Calculated properties

formula & symmetry & case & experiment & theory & result \\
\hline
LiS$_{2}$Sn & R-3m & (21-34)-oriented surface & - & r²SCAN+rVV10 & E$_{vac}$ − E$_{F}$ 4.5 eV \\
Ca$_{2}$In & Pnma & - & volume = 32.53 Å³/atom (diffraction) & r2SCAN & cell volume per atom 32 Å3/atom \\